DFT results

DFT (r2SCAN) run on In3Ir [P42/mnm] finished: volume = 22.5 Å3/atom
r²SCAN+rVV10 run on Br4Zr [Cmmm] finished: volume = 31.4 Å3/atom
DFT (r2SCAN) run on Al2CuLiSi [P3m1] finished: volume = 15.9 Å3/atom
DFT (r2SCAN) run on B2La3N3 [P2/m] finished: volume = 16.8 Å3/atom
r²SCAN+rVV10 run on CrSiTe3 [R-3] finished: volume = 27.9 Å3/atom
r²SCAN+rVV10 run on CaNPt [Pmmm] finished: volume = 16.6 Å3/atom
DFT (r2SCAN) run on CaPO3 [C2/m] finished: volume = 13.2 Å3/atom
r²SCAN+rVV10 run on Au2P3 [C2/m] finished: volume = 18.9 Å3/atom [experiment: volume 18.77 Å³/atom (diffraction)]
DFT (r2SCAN) run on BeNiSi3 [R3m] finished: volume = 15.2 Å3/atom
r²SCAN+rVV10 run on HfSiTe4 [C2/m] finished: volume = 32.5 Å3/atom
DFT (r2SCAN) run on AuBaBiLiP [P4/nmm] finished: volume = 24.7 Å3/atom
r²SCAN+rVV10 run on LiScSe2 [I41/amd] finished: volume = 20.2 Å3/atom